Simulation summary

| formula | space group | system | experimental value | method | remark | result |
|---|---|---|---|---|---|---|
| C₁₀H₈BCl₂N₂ | P-1 | - | - | HLE17 | doubtful: the gap is so narrow that the bands may be crossed or inverted | calculated direct band gap 0.174 eV |
| Zn₃MgS₂TeSe | Pm | - | - | LDA | - | calculated direct band gap 1.144 eV |
| Li2SiO3 | Cmc21 | +3.6% uniaxial strain along [010] | - | HSE06@PBE | - | calculated direct band gap 7.287 eV |
| Cl | Fmmm | - | - | LDA | - | calculated direct band gap 1.626 eV |
| GeBr₂ | P6₃mc | - | - | HSE06 | - | calculated direct band gap 2.942 eV; directionally averaged hole effective mass (harmonic mean) 1.599 m_e |
| Bi2Te3O10 | C2/c | -0.75% biaxial strain in the (001) plane | - | HSE06 | - | calculated direct band gap 4.065 eV |
| CBrN | Pmmn | -0.8% biaxial strain in the (010) plane | - | rVV10 | - | calculated direct band gap 4.536 eV |
| Al₂CF₂ | R-3m | - | - | GW (G0W0@r2SCAN) | - | calculated direct band gap 3.107 eV |
| PdNa₂O₃ | C2/m | - | - | PBEsol | - | calculated direct band gap 1.271 eV |
| GaAlIn₈P₆Sb₄ | C2 | +4.5% shear strain between [100] and [010] | - | EV93 | - | calculated direct band gap 0.386 eV |
| InSb₃S₂Te₄ | Pm | +2% biaxial strain in the (001) plane | - | r2SCAN50 | - | calculated direct band gap 2.459 eV |
| In7AlSb8 | Amm2 | -3% uniaxial strain along [010] | - | r2SCAN0 | - | calculated direct band gap 1.423 eV; ΔE vs. the undeformed cell 7.162 meV/atom; uniaxial tensile stress (negative in compression) -2.292 GPa |
| CrSi2 | Fddd | +3.38% shear strain between [010] and [100] | unstrained CrSi2 (P6222): smallest direct gap 0.67 eV (optical absorption) | r²SCAN | doubtful: the gap is so narrow that the bands may be crossed or inverted | calculated direct band gap 0.570 eV |
| CSe₂ | P4₂/mnm | at 1.5 GPa | - | HSEsol | - | calculated direct band gap 2.482 eV |
| Sn₂MgO₃ | P4mm | - | - | rev-vdW-DF2 | - | calculated direct band gap 1.687 eV |
| SnTe | P2₁/m | - | SnTe (Fm-3m): band gap 0.2 eV | M06-SX | - | calculated direct band gap 1.074 eV |